Calculated properties

thortveitite (Sc<sub>2</sub>Si<sub>2</sub>O<sub>7</sub>) (C2/m); r²SCAN (remark: doubtful: it includes the strain energy of another functional's geometry); ΔH<sub>f</sub> -3.47 eV/atom
WReS<sub>4</sub> (Cm), atomically thin sheet, 1L; PBE+D3(BJ); ΔH<sub>f</sub> -0.56 eV/atom
wurtzite MgTe (P6<sub>3</sub>mc); r²SCAN+rVV10 (remark: doubtful: it includes the strain energy of another functional's geometry); ΔH<sub>f</sub> -1.03 eV/atom; vs measured: formation enthalpy = -208 kJ/mol, or -1.08 eV/atom (powder, tabulated experimental enthalpy)
Nb<sub>5</sub>MoN<sub>6</sub> (P-6m2); r²SCAN (remark: doubtful: it includes the strain energy of another functional's geometry); ΔH<sub>f</sub> -1.15 eV/atom
Sn2GeSb6S3Te9 (Cm); optB88-vdW (remark: doubtful: it includes the strain energy of another functional's geometry); ΔH<sub>f</sub> -0.22 eV/atom
GeSiP2 (Cm); MACE-MPA-0+D3(BJ) (machine-learned potential); ΔH<sub>f</sub> -0.08 eV/atom
CdZnV<sub>2</sub>O<sub>7</sub> (C2); r²SCAN (remark: doubtful: it includes the strain energy of another functional's geometry); ΔH<sub>f</sub> -2.18 eV/atom
NbMo2ReS8 (Pm); PBE+D3(BJ); ΔH<sub>f</sub> -0.99 eV/atom
W<sub>3</sub>GeSi<sub>5</sub> (C2); LDA (remark: doubtful: it includes the strain energy of another functional's geometry); ΔH<sub>f</sub> -0.28 eV/atom
Nb6SiC2N3 (Amm2); r²SCAN; ΔH<sub>f</sub> -0.63 eV/atom
Mg4Te3Se (P-43m); r²SCAN+D3(BJ) (remark: doubtful: it includes the strain energy of another functional's geometry); ΔH<sub>f</sub> -1.12 eV/atom
GaAlSbAs (I2<sub>1</sub>2<sub>1</sub>2<sub>1</sub>); GGA-PBE; ΔH<sub>f</sub> -0.28 eV/atom
KNaGa<sub>3</sub> (I4/mmm); PET-MAD-S 1.6 (machine-learned potential); ΔH<sub>f</sub> -0.20 eV/atom
LaSn4 (Cmcm); GGA-PBE; ΔH<sub>f</sub> -0.42 eV/atom
In<sub>3</sub>AsP<sub>2</sub> (Cc); r²SCAN+rVV10; ΔH<sub>f</sub> -0.35 eV/atom
AlTaO4 (Cmc21); WC (remark: doubtful: it includes the strain energy of another functional's geometry); ΔH<sub>f</sub> -2.73 eV/atom
CoCuInSb (Pmn2<sub>1</sub>); optB86b-vdW (remark: doubtful: it includes the strain energy of another functional's geometry); ΔH<sub>f</sub> 0.01 eV/atom
PbGeO<sub>3</sub> (C2/m); r²SCAN+rVV10 (remark: doubtful: it includes the strain energy of another functional's geometry); ΔH<sub>f</sub> -1.57 eV/atom
GeSb<sub>2</sub>Se<sub>4</sub> (R3m), atomically thin sheet, 1L; GGA-PBE (remark: doubtful: it includes the strain energy of another functional's geometry); ΔH<sub>f</sub> -0.22 eV/atom
Li<sub>3</sub>Ga<sub>2</sub>AlO<sub>6</sub> (C2/m); MACE-MPA-0+D3(BJ) (machine-learned potential); ΔH<sub>f</sub> -2.46 eV/atom
GeScSbSe<sub>4</sub> (R3m); PBE+D3(BJ); ΔH<sub>f</sub> -0.47 eV/atom
HfSTe (P3m1), sheet, 1 layer; PET-OMAD-S (machine-learned potential) (remark: doubtful: it includes the strain energy of another functional's geometry); ΔH<sub>f</sub> -1.19 eV/atom
ordered Sc<sub>0.75</sub>Al<sub>0.25</sub>N (R-3m); GGA-PBE; ΔH<sub>f</sub> -1.69 eV/atom
Cu3Ti-type Cu<sub>3</sub>Sn; LDA (remark: doubtful: it includes the strain energy of another functional's geometry); ΔH<sub>f</sub> 0.03 eV/atom; vs measured: formation enthalpy = -32.8 kJ/mol, or -0.085 eV/atom (orthorhombic Cu3Ti type)
Hf3Ti5Si8 (Pm); GGA-PBEsol; ΔH<sub>f</sub> -0.86 eV/atom
Th<sub>4</sub>As<sub>3</sub>PTe<sub>4</sub> (I-42m); r²SCAN+SOC; ΔH<sub>f</sub> -1.35 eV/atom
α-MoB<sub>2</sub> (P6/mmm); LDA (remark: doubtful: it includes the strain energy of another functional's geometry); ΔH<sub>f</sub> -0.34 eV/atom; vs measured: formation enthalpy = -96.2 kJ/mol (hexagonal, 298 K)
α-cristobalite SiO<sub>2</sub>; GGA-PBE; ΔH<sub>f</sub> -2.81 eV/atom; vs measured: formation enthalpy = -908.3 kJ/mol, or -3.138 eV/atom (298 K)
ordered CdS<sub>0.2</sub>Te<sub>0.8</sub> (Imm2); revTPSS (remark: doubtful: it includes the strain energy of another functional's geometry); ΔH<sub>f</sub> -0.38 eV/atom
NbW<sub>2</sub>MoSi<sub>8</sub> (Cmmm); GGA-PBE (remark: doubtful: it includes the strain energy of another functional's geometry); ΔH<sub>f</sub> -0.39 eV/atom
Pb<sub>3</sub>GeSn<sub>2</sub> (Imm2); MACE-MPA-0 (machine-learned potential); ΔH<sub>f</sub> 0.22 eV/atom
Sn<sub>4</sub>SSe<sub>2</sub>Te (Pmmm); LAK; ΔH<sub>f</sub> -0.26 eV/atom